Simulation summary

Crystal, Symmetry, Case, observed, Functional, Remark, Result
Ba6SnGeO2, Fm-3m, -, -, DFT-PBEsol, -, "Voigt–Reuss–Hill shear modulus 27.94 GPa; Hill-averaged Young's modulus 68.44 GPa; Poisson's ratio (Voigt–Reuss–Hill average) 0.225; speed of sound (longitudinal, polycrystalline) 3.753 km s⁻¹; transverse sound velocity v_t of the polycrystalline aggregate 2.236 km s⁻¹; Debye characteristic temperature from elastic data 234.3 K"
GaBi3O6, #14, "(001) facet, 12.2 Å film", -, DFT-HSE06, "doubtful: the cells may differ in a second way, such as a distortion that only some of them made, so their differences needn't come from the stated change", VBM depth below vacuum 5.19 eV
Mo3ZrS8, #187, "tungsten substitutional on molybdenum (site 2 of 2), 1 in 9", -, HSE06+D3(BJ), -, "near-Fermi-level density of states (DOS, window half-width ≈ 0.4 eV) 0.106 states/eV per atom"
ordered Ba0.75Sr0.25Mg2, #156, "potassium substitutional on barium (next to 3 Ba, 12 Mg and 1 Sr), 1 in 9", -, r2SCAN+SOC, doubtful: it includes the strain energy of another functional's geometry, energy of substitution 0.74 eV
CrPO5, Cc, -, -, DFT-r2SCAN, -, lattice parameter a 7.196 Å; cell parameter along the b axis 6.843 Å; unit-cell edge length c 7.161 Å
Sc2SrTe4, #11, "sulfur substitutional on tellurium (next to 3 Sc), 1 in 16", -, SOGGA, -, calculated gap between the highest occupied and lowest unoccupied levels 0.099 eV
AuLa2, #62, "copper substitutional on gold, 1 in 8", -, DFT-HSE06, -, "near-Fermi-level density of states (DOS, window half-width ≈ 0.4 eV) 0.740 states/eV per atom"
Zn2CdO3, #9, "neutral cadmium-site vacancy, 36-atom cell", -, DFT-r2SCAN, -, mean outward relaxation of the nearest neighbours around the defect 0.136 Å; maximum host-atom displacement Δr_max 0.205 Å
VCu2, P6/mmm, "(10-10) surface, 17.9 Å film", -, SevenNet-0 (machine-learned potential), -, E_surf 1.82 J/m^2
CsAgBr2, P4/nmm, -, CsAgBr2 (Cmcm): volume 33.86 Å³/atom (diffraction), DFT-HSE06, -, cell volume per atom 37.1 Å³ per atom
FeLa3C3, #63, "(100) facet, 8.6 Å film", -, PBEsol+DMFT, -, calculated band gap 0.00 eV
rutile tin(IV) oxide, #136, "(101) facet, 13.3 Å film", "SnO2 (rutile, P42/mnm): electron affinity 4.5 eV (approximate, from conduction band minimum versus vacuum)", PBEsol+D3(BJ), -, electron affinity 6.41 eV
Sn2Pb2SeTe3, #166, -, -, DFT-HSE06, -, calculated min. direct gap 0.424 eV
Cu3Pd, -, "(100)-oriented film, about 7 Å thick, with Cd for the outermost Cu", -, DFT-HSE06, -, calculated band gap 0.00 eV
Sc6Te2Se, #12, "neutral selenium interstitial, 27-atom cell", -, DFT-PBEsol, -, "near-Fermi-level density of states (DOS, window half-width ≈ 0.4 eV) 0.793 states/eV per atom"
Nb3Ru, P4/mmm, "neutral Ru vacancy, 32-atom cell", -, DFT-HSE06, -, "near-Fermi-level density of states (DOS, window half-width ≈ 0.4 eV) 0.554 states/eV per atom"
Cu4HfY, #123, -, -, SevenNet-l3i5 (machine-learned potential), -, bulk modulus K 109 GPa
PdPtMg4Ge2, #187, -, -, optB88-vdW, -, "near-Fermi-level density of states (DOS, window half-width ≈ 0.2 eV) 0.232 states/eV per atom"
CsNaMg2Bi2, P4mm, -, -, GW (G₀W₀@r2SCAN), -, calculated band gap 0.92 eV
rhenium(VI) oxide, #191, "(10-10) facet, 15.4 Å film", -, DFT-r2SCAN, -, average nearest-neighbor distance 1.955 Å; film thickness measured between the outermost atomic centers 14.48 Å; separation of the closest pair of atoms 1.861 Å
La6CO5, #12, "(010) facet, 5.5 Å film", -, DFT-r2SCAN, -, work function 2.51 eV
La2Pd4Ge3Si, P-4m2, "neutral Pd vacancy (site 1 of 3), 30-atom cell, from the pure elements", -, DFT-PBEsol, -, E_form 1.92 eV
Ga3Sc2YN6, #12, "neutral nitrogen-site vacancy (site 2 of 2), 36-atom cell", -, DFT-HSE06, -, calculated width of the largest electronic gap close to E_F 1.359 eV; calculated gap between the highest occupied and lowest unoccupied levels 0.000 eV
BiSbSeTe2, -, sheet, -, DFT-r2SCAN, -, lattice parameter a 4.262 Å; cell parameter along the b axis 7.415 Å; average nearest-neighbor distance 2.950 Å; thickness excluding van der Waals radii 7.165 Å; average distance d_avg from Se to the 6 nearest atoms 3.081 Å
Cu7Ag2, #148, "(11-20) facet, 6.8 Å film", -, DFT (LDA), doubtful: it includes the strain energy of another functional's geometry, E_surf 1.67 J/m^2
W2TaS6, #8, "nitrogen substitutional on sulfur (site 1 of 6), 1 in 30", -, HSE06+D3(BJ), -, energy of substitution 2.24 eV
Ta2CN, #187, -, -, DFT (LDA), -, "near-Fermi-level density of states (DOS, window half-width ≈ 0.2 eV) 0.506 states/eV per atom; mean magnitude of the group velocity on the Fermi surface 3.956 10⁵ m/s"
HfTl2Cl4IBr, #8, -, -, vdW-DF-C09, -, ΔH_mix relative to Tl2HfCl4Br2 (C2/m) and Tl2HfCl4I2 (C2/m) 4.428 meV per atom
AuSn, Pnma, "(100) surface, 4.3 Å film", -, HISS, doubtful: it includes the strain energy of another functional's geometry, E_surf 0.59 J/m^2
PdIrSr2O6, #2, "neutral strontium-site vacancy, 30-atom cell", -, vdW-DF-cx, -, "near-Fermi-level density of states (DOS, window half-width ≈ 0.4 eV) 0.531 states/eV per atom; spin polarization around the Fermi energy 13.55 %; M_tot per cell 6.029 Bohr magnetons; max. atomic spin moment m_s 0.909 Bohr magnetons"
ordered CuTe0.5Se1.5, #9, -, -, DFT-PBEsol, -, lowest zone-centre optic mode frequency (negative when imaginary) 35.08 cm^-1
NaAg3Te4O14, C2/m, -, -, DFT-HSE06, doubtful: it includes the strain energy of another functional's geometry, ΔH_mix relative to Ag2Te2O7 (Imma) and Na2Te2O7 (Imma) -5.238 meV per atom